First-principles data

| compound | symmetry | system | method | remark | result | measured |
|---|---|---|---|---|---|---|
| Zn2CdBeS4 | Amm2 | - | DFT-PBEsol | - | v_t (polycrystal) 2.725 km s⁻¹; Debye temperature from elastic constants 339.3 K | - |
| AlAgNiZr | P-6m2 | - | SevenNet-0 (machine-learned potential) | - | frequency of the lowest Γ-point optical mode (negative values denote imaginary frequencies) 83.10 1/cm | - |
| In3AlP2AsSb | P1 | +2% uniaxial strain parallel to [010] | MACE-MPA-0+D3(BJ) (machine-learned potential) | without LO-TO splitting | ω_max(Γ) 413 1/cm | - |
| Ga5In3P2As6 | R3m | - | DFT-PBEsol | - | volume per atom 24.0 A^3/atom | - |
| Cd2SiTe4 | I-42m | - | PET-MAD-S 1.6+D3(BJ) (machine-learned potential) | - | volume per atom 33.8 A^3/atom | - |
| La3Bi2Se | Immm | - | SG4 | - | volume per atom 32.4 A^3/atom | - |
| LaAcRb2Se4 | P2/m | lattice fixed to that of K2AcLaSe4 | DFT-PBEsol | without LO-TO splitting | ω_max(Γ) 159 1/cm | - |
| Ag3BiSe4 | I-42m | - | TM | - | computed energy band gap 0.00 eV | - |
| Sn3GeSi6 | R3m | +2.25% shear strain between [0001] and [11-20] | HSEsol | - | computed smallest valence-to-conduction band gap at the same k-point 0.478 eV; E_strained − E_unstrained 1.717 meV/atom; tangential stress 1.019 GPa | - |
| LuNiSiN | P4/nmm | - | DFT-HSE06 | - | average DOS within approximately ±0.2 eV of the Fermi level 0.223 states/eV per atom | - |
| Sc4As3Te | Cmmm | - | MACE-MPA-0 (machine-learned potential) | - | shear modulus (VRH average) 54.44 GPa; E_VRH 132.2 GPa; Poisson's ratio ν_H in the Hill approximation 0.214; polycrystalline P-wave velocity 5.437 km s⁻¹; v_t (polycrystal) 3.278 km s⁻¹; Debye temperature from elastic constants 386.2 K | - |
| Nb2TiHfGe2 | I4mm | - | PBEsol+DMFT | - | computed energy band gap 0.00 eV | - |
| GaInCu2Se4 | I-42m | - | MACE-MPA-0+D3(BJ) (machine-learned potential) | - | frequency of the lowest Γ-point optical mode (negative values denote imaginary frequencies) 50.35 1/cm | - |
| Cd2MgSeTe2 | P3m1 | - | MACE-MPA-0 (machine-learned potential) | - | maximum zone-centre phonon frequency ω_max of the modelled cell 236.6 1/cm | - |
| Bi3Al3KCs2H3 | R3 | - | DFT (LDA) | - | m_e* 0.07 mₑ | - |
| AuCaSrP | F-43m | - | BEEF-vdW | - | direction-averaged hole mass m_h (harmonic mean) 0.177 mₑ; shear modulus (VRH average) 22.17 GPa; E_VRH 57.13 GPa; elastic constant C11 108.4 GPa; elastic constant C12 13.32 GPa | - |
| rock-salt SrO | Fm-3m | - | DFT-HSE06 | - | volume per atom 17.1 A^3/atom | volume = 17.01 Å³/atom (diffraction) |
| Pt2CoAl3 | P4/mmm | -1.5% uniaxial strain along [110] | PET-OMAD-S (machine-learned potential) | without LO-TO splitting | ω_max(Γ) 346 1/cm | - |
| magnesium germanium nitride | P3m1 | -1% uniaxial strain parallel to [0001] | DFT-PBEsol | - | E_strained − E_unstrained 1.007 meV/atom; uniaxial stress (+ tensile, − compressive) -2.497 GPa | - |
| Ni3RuSi8 | Pm-3m | +2.4% (001) biaxial strain, out-of-plane dimension fixed | DFT-HSE06 | - | average DOS within approximately ±0.4 eV of the Fermi level 0.178 states/eV per atom | - |
| K4OBrI | I4mm | - | DFT-PBEsol | doubtful | direction-averaged hole mass m_h (harmonic mean) 1.509 mₑ | - |
| ordered AgGa2.5Al0.5 | I4/mmm | - | DFT-r2SCAN | - | average DOS within approximately ±0.2 eV of the Fermi level 0.386 states/eV per atom | - |
| SrRbH2F | P4/mmm | - | CAM-B3LYP | without LO-TO splitting | ω_max(Γ) 1101 1/cm | - |
| CaSrGe2Se4 | P2/m | under biaxial strain of -1.2% in the (001) plane | WC | - | E_strained − E_unstrained 1.965 meV/atom; ⟨σ_∥⟩ (tension positive) -1.029 GPa | - |
| VZrCrRu | P4mm | - | DFT-r2SCAN | doubtful | computed energy band gap 0.00 eV | - |
| NaGeO6I | P312 | -3% (0001) biaxial strain, out-of-plane dimension fixed | TASK | - | computed smallest valence-to-conduction band gap at the same k-point 5.003 eV | - |
| GaAl2BaSi | I4mm | - | DFT-r2SCAN | - | volume per atom 22.0 A^3/atom | - |
| HfCuLiBr6 | R3 | - | SevenNet-0 (machine-learned potential) | - | B_0 7 GPa | - |
| GaZnAuTi | Pmmm | - | DFT-PBEsol | - | B_0 135 GPa | - |
| Ta3S2 | I4/mmm | - | r2SCAN+D3(BJ) | - | cell parameter a 3.304 Å; theoretical density 11.84 g/cc; ⟨d_NN⟩ 2.567 Å; mean separation ⟨d⟩ between tantalum and its 8 closest neighbors 2.731 Å | - |
| RhCuMnHf | F-43m | lattice fixed to that of HfMnIrRh | DFT-HSE06 | - | computed energy band gap 0.00 eV | - |
| barium yttrium oxide | Fd-3m | - | LAK | - | m_e* 0.48 mₑ | - |